DFT results

We ran DFT-PBE on K4PdSn4 (P42/nmc, tetragonal) and found that its volume is 37 Å³/atom.
We ran DFT-r2SCAN on ordered Fe3Ge0.5Si0.5 (P4/mmm, tetragonal) and found that its volume is 12 Å³/atom.
When Ag2TiBr6 (R-3, rhombohedral) is calculated with r²SCAN+rVV10, the volume is 27 Å³/atom.
We ran r²SCANh on BeTiN2 (I-42d, tetragonal) and found that its volume is 10 Å³/atom.
We ran r²SCAN+U on LaMnO3 (C2/c) and found that its volume is 12 Å³/atom. In the lab, LaMnO3 (Pnma) shows a volume of 12.14 Å³/atom (diffraction).
We ran DFT-PBE on RhTe6Br3 (R-3c, rhombohedral) (spin-unpolarized) and found that its volume is 31 Å³/atom.
When Co3ReO6 (P-1) is calculated with r²SCAN+U, the volume is 11 Å³/atom.
When BaLa2PdO5 (P4/mbm) is calculated with r²SCAN+rVV10, the volume is 15 Å³/atom.
When vacancy-ordered double perovskite rubidium hexachloropalladate (Fm-3m, cubic) is calculated with r²SCAN+rVV10, the volume is 26 Å³/atom. When it is measured, the volume is 27.69 Å³/atom (diffraction).
We ran DFT-r2SCAN on LiZnGe (P-6m2, hexagonal) and found that its volume is 16 Å³/atom. In experiments on it, the volume is 16.49 Å³/atom (diffraction).
We ran r²SCAN+rVV10 on BrF2 (C2, monoclinic) and found that its volume is 19 Å³/atom.
We ran DFT-r2SCAN on Hg2SiTe4 (I-4, tetragonal) and found that its volume is 33 Å³/atom.
We ran DFT-PBE on CaBe2As2 (P-3m1, trigonal) and found that its volume is 18 Å³/atom.
We ran r²SCAN+rVV10 on Tl3Hg2Sc2F11 (C2/m, monoclinic) (spin-unpolarized) and found that its volume is 18 Å³/atom.
When NdPdSn (P-62m, hexagonal) is calculated with DFT-PBE, the volume is 23 Å³/atom.
We ran DFT-HSE06 on Ca2MgP2 (Cmc21) and found that its volume is 24 Å³/atom.